| compound | symmetry | case | theory | remark | result | experimental value |
|---|---|---|---|---|---|---|
| HfPt2Cu | I4/mmm | - | DFT-LDA | - | electronic density of states near the Fermi level (within about 0.2 eV) 0.366 states/eV per atom; average Fermi velocity 5.801 10⁵ m/s | - |
| trigonal Cd3Be3Se5Te | No. 156 | - | DFT (r2SCAN) | - | enthalpy of formation -0.68 eV per atom | - |
| W2Cu3Zn | P4/mmm | - | DFT-LDA | - | enthalpy of formation 0.16 eV per atom | - |
| tetragonal FeO | No. 131 | - | DFT (PBEsol) | not the ground state; without LO-TO splitting | maximum zone-center phonon frequency (no LO-TO splitting) 653 cm⁻¹ | FeO (rock salt, Fm-3m): highest zone-centre phonon = 320 cm⁻¹ (inelastic neutron scattering) |
| tetragonal YZn2Ga2 | No. 139 | - | SevenNet-l3i5 (machine-learned potential) | - | bulk elastic modulus 81 GPa | - |
| anatase TiO2 | No. 141 | applied [001]–[100] shear of +3% | DFT (r2SCAN) | - | average nearest-neighbor distance 1.931 angstrom; shortest Ti–neighbor distance in the first coordination shell 1.929 angstrom; distance from titanium to the furthest atom in its first coordination sphere 1.988 angstrom | - |
| orthorhombic Ga5AlP4Sb2 | No. 25 | (001) in-plane biaxial strain of +1.5% | B1WC | - | calculated bandgap energy 1.09 eV | - |
| tetragonal WNbCu3Al3 | No. 99 | - | AM05 | - | volume per atom 14.1 Å³/atom | - |
| rhombohedral SrZrN2 | No. 166 | - | DFT (r2SCAN) | - | calculated bandgap energy 0.61 eV | - |
| tetragonal Mg2YAu2 | No. 139 | - | MACE-MPA-0 (machine-learned potential) | - | enthalpy of formation -0.62 eV per atom | - |
| monoclinic CdZn3Se2Te2 | No. 6 | - | hybrid DFT (HSE06) | - | enthalpy of formation -0.71 eV per atom | - |
| tetragonal ZrAuGe2 | No. 129 | - | DFT (r2SCAN) | - | enthalpy of formation -0.43 eV per atom | - |